Calculated properties

the (010) CoNiSi2 surface (Pmc2_1) (slab thickness = 11.7 Å) was studied in LDA, where its work function equals 4.5 eV.

Within GGA-PBEsol, fcc Co is found to have a density of states at the Fermi level of 1.235 states/eV per atom, a mean Fermi velocity of 3.724 10⁵ m/s, a spin polarisation near the Fermi level of -73.88 % and a largest spin moment on one atom of 1.736 μB. Experimentally, Co (cubic close-packed (fcc), nanocrystalline, Fm-3m) has an ordered moment of 1.8 μB (film, 21.6 nm, for Co, 300 K, SQUID magnetometry).

BiSbI6 (R3) was studied in PBEsol+D3, where its calculated band gap equals 2.1 eV.

Within PBE+D3(BJ), a 2D sheet of BaSnF4 (P4/nmm) (2-layer-thick film) is found to have an electron affinity of 2.2 eV.

Within AM05, CsAgF3 (I4/mcm) is found to have a density of states within about 0.4 eV of the Fermi level of 0.253 states/eV per atom.

the (11-20) Cd2PI surface (P3m1) (slab thickness = 8.7 Å) was studied in r²SCAN, where its surface energy equals 0.3 J/m2.

Within PBE+D3(BJ), MoTe2 (P2_1/m) is found to have a lattice constant a of 6.335 Å, a lattice constant b of 3.470 Å, a lattice constant c of 13.27 Å, a density of 8.017 g/cm³, a mean distance to the nearest neighbour of 2.729 Å and a β of the conventional cell of 93.99 °. As measured, it has a = 6.328, b = 3.477 Å (1T' monoclinic, 300 K, monoclinic setting, neutron powder diffraction, on the paper's own axes) and a density of 7.67 g/cm³ (β, monoclinic).

the (11-20) LuLa surface (P-6m2) (slab thickness = 7.1 Å) was studied in PET-OMat-S (machine-learned potential), where its surface energy equals 0.8 J/m2.